Bi4Ge3O12 (I-43d): theory against experiment

### C44
| source | value | notes |
|---|---|---|
| measured | 43.6 GPa | single crystal, 298 K |
| vdW-DF2 | 36.3 GPa | calculated |
| HSE06 | 43.1 GPa | calculated |
| PBE | 38.3 GPa | calculated |
| LDA | 43.9 GPa | calculated |
| LAK | 40.7 GPa | calculated |
| r2SCAN+rVV10 | 45 GPa | calculated |
| vdW-DF-cx | 41.9 GPa | calculated |
| r2SCAN | 44 GPa | calculated |
| rVV10 | 38.6 GPa | calculated |
| PBEsol | 41.4 GPa | calculated |
| PBE0 | 43.4 GPa | calculated |
| r2SCANh | 45.3 GPa | calculated |
| revTPSS | 41 GPa | calculated |
| HSEsol | 46 GPa | calculated |

### Thermal expansion at 300 K
| source | value | notes |
|---|---|---|
| measured | 7 10⁻⁶/K | - |
| measured | 7.15 10⁻⁶/K | eulytine, single crystal |
| measured | 6.3 10⁻⁶/K | 288 to 398 K |
| r2SCAN | 7.1 10⁻⁶/K | calculated |

### C12
| source | value | notes |
|---|---|---|
| measured | 27 GPa | single crystal, 298 K |
| SCAN | 28.7 GPa | calculated |
| PBE+D3 | 25.1 GPa | calculated |
| PBE | 18.8 GPa | calculated |
| HSE06 | 20 GPa | calculated |
| r2SCAN+D4 | 28.6 GPa | calculated |
| PBE0 | 19.6 GPa | calculated |
| PBEsol | 25.4 GPa | calculated |
| revPBE+D3 | 24.8 GPa | calculated |
| vdW-DF3-opt2 | 26.8 GPa | calculated |
| BEEF-vdW | 18.3 GPa | calculated |
| optB88-vdW | 27.2 GPa | calculated |
| rVV10 | 28.1 GPa | calculated |
| r2SCAN | 25.9 GPa | calculated |
| LDA | 31.8 GPa | calculated |